## InGaAlAs3 (P3m1), +0.75% uniaxial strain along [11-20]
DFT-PBE results
mean atomic volume: 25.7 Å^3/atom

## B6N5Sb (Cm)
DFT (r2SCAN) results
mean atomic volume: 8.1 Å^3/atom

## FePSe3 (R-3), -1.5% biaxial strain in the (0001) plane, other dimensions held
PBE+D3(BJ) results
remark: doubtful
electronic density of states near the Fermi level (within about 0.2 eV): 0.441 states/eV per atom
E$_{strain}$: 5.339 meV atom⁻¹
direction-averaged in-plane stress σ$_{ip}$ (positive for tension): -3.310 GPa

## C$_2$FeTa$_2$ (P4/mbm)
DFT-PBE results
mean atomic volume: 10.9 Å^3/atom

## MoO$_6$W (I4/mmm)
GLLB-SC results
calculated minimum direct energy gap: 1.593 eV

## N$_2$Rb (I4/mmm)
DFT-PBEsol results
electronic density of states near the Fermi level (within about 0.2 eV): 0.640 states/eV per atom
average band velocity magnitude at E$_F$: 3.412 10⁵ m/s
C$_{11}$: 24.62 GPa
C$_{12}$: 28.57 GPa
C$_{13}$: 0.64 GPa
C$_{33}$: 100.5 GPa

## BGe$_2$Nb (R3m)
DFT-PBEsol results
mean atomic volume: 15.0 Å^3/atom

## CdS$_2$Zn (P6$_3$mc)
MACE-MPA-0+D3(BJ) (machine-learned potential) results
formation energy from the elements: -0.75 eV atom⁻¹

## Li2PtSb (F-43m), on the lattice of Li2PtGa
DFT (LDA) results
electronic density of states near the Fermi level (within about 0.2 eV): 0.243 states/eV per atom
average band velocity magnitude at E$_F$: 9.459 10⁵ m/s

## HfO$_8$SiZr$_2$ (C2/m), uniaxial [100] strain of -3%, laterally clamped
DFT-PBEsol results
lowest zone-center optical phonon frequency (negative if imaginary): -45.94 cm^-1
average electronic part of the relative permittivity: 4.847
direction-averaged n(0): 2.201

## Ge$_2$Sc$_2$Te$_5$ (P$\bar{3}$m1), +1.6% biaxial strain parallel to (10$\bar{1}$0)
DFT (LDA) results
mean atomic volume: 27.8 Å^3/atom

## HTiS2 (Cmcm)
DFT-PBEsol results
mean atomic volume: 14.7 Å^3/atom

## Sn2STe (R-3m), on the lattice of Pb2STe
DFT (LDA) results
C$_{44}$: 43.65 GPa
Poisson's ratio (Hill): 0.220
speed of sound (longitudinal, polycrystalline): 3.805 km/s
aggregate shear-wave velocity V$_S$: 2.281 km/s
Debye temperature Θ$_D$ from the average sound velocity: 247.2 K

## BaTiO3 (C2221)
LAK results
calculated E$_{gap}$: 2.62 eV
lab value: BaTiO3 (P4mm): band gap 3.3 eV (n-type)

## Be$_2$CCaS (P3m1), biaxially strained by +3.6% in the (0001) plane, cell otherwise fixed
PBE0@PBE results
calculated E$_{gap}$: 2.95 eV

## MoPt (P$\bar{6}$m2), -3% biaxial strain parallel to (0001)
MEAM (force field) results
mean atomic volume: 14.5 Å^3/atom

## SnMgSiGeN4 (Cm), -1% biaxial strain in the (001) plane
DFT-PBEsol results
mean atomic volume: 12.4 Å^3/atom

## wurtzite InP (P63mc)
DFT-PBEsol results
calculated E$_{gap}$: 0.65 eV
lab value: InP (P63mc): band gap 1.42 eV (nanostructure, 300 K, photoluminescence)

## RuNiAl2 (P4/mmm), +3% biaxial strain in the (001) plane
DFT-PBE results
lattice parameter a: 3.092 angstrom
cell length c: 5.615 angstrom
crystal density: 6.611 g cm⁻³
mean distance to the closest neighbouring atom: 2.595 angstrom
shortest Al–neighbor distance in the first coordination shell: 2.592 angstrom
distance from Al to its farthest first-shell neighbor: 3.092 angstrom

## GaIn$_2$S$_3$Se (P3m1), under uniaxial strain of +3% in the [11$\bar{2}$0] direction
r²SCAN+D3(BJ) results
electronic density of states near the Fermi level (within about 0.2 eV): 0.430 states/eV per atom
E$_{strain}$: 1.905 meV atom⁻¹
uniaxial stress (+ tensile, − compressive): 0.864 GPa

## MnNd$_2$O$_4$ (Fmmm), using the Nd$_2$CoO$_4$ cell parameters
DFT-PBEsol results
magnetic moment: 0.00 Bohr magnetons per atom

## Cu$_3$Ni (I4/mmm), under uniaxial strain of -1% in the [100] direction
MEAM (force field) results
mean atomic volume: 11.6 Å^3/atom

## HfO$_6$Pb$_2$Zr (R3m), uniaxial [0001] strain of +1.6%, laterally clamped
DFT (r2SCAN) results
mean distance to the closest neighbouring atom: 2.114 angstrom

## AsIn$_3$Sb$_2$ (I$\bar{4}$m2)
PET-OMAD-S (machine-learned potential) results
formation energy from the elements: -0.10 eV atom⁻¹